DFT results

Within r²SCAN, ZnGa2Te4 (space group P-42m) (on the lattice of ZnAl2Te4) is found to have a lowest optical phonon frequency at Γ (imaginary shown as negative) of 58.26 cm^-1.
Within GGA-PBEsol, orthorhombic ordered Sc0.5Al0.5N (space group Pmmn) (+1.5% uniaxial strain along [100]) is found to have a calculated lowest direct bandgap of 0.877 eV.
Within LDA, SrLu2S2H4 (space group I4/mmm) (-0.5% uniaxial strain along [100]) is found to have a mean atomic volume of 13.7 Å³ per atom.
tetragonal MoNi2Cu (space group P4/mmm) was studied in WC, where its mean atomic volume equals 11.9 Å³ per atom.
Within GGA-PBEsol, monoclinic Cs2CaZn2Se3S (space group Cm) (remark: without LO-TO splitting) is found to have a highest-frequency Γ mode without LO–TO splitting of 252 cm^-1.
orthorhombic In3VO4 (space group Imm2) was studied in PET-OMat-S (machine-learned potential) (remark: without LO-TO splitting), where its highest-frequency Γ mode without LO–TO splitting equals 778 cm^-1.
Within GGA-PBEsol, orthorhombic Hf3GeC (space group Cmcm) is found to have a DOS within ~0.2 eV of EF of 0.499 states/eV per atom, an isotropic shear modulus μ (Hill approximation) of 100.9 GPa, a Young's modulus (Voigt–Reuss–Hill average) of 252.2 GPa, a Poisson's ratio (Voigt–Reuss–Hill average) of 0.250, a longitudinal sound speed in the polycrystalline material of 4.904 km/s and a polycrystalline shear wave velocity of 2.830 km/s.
Within HISS, chalcopyrite CdSnAs2 (space group I-42d) is found to have a calculated band-gap energy of 0.64 eV. When it is measured, the band gap is 0.26 eV.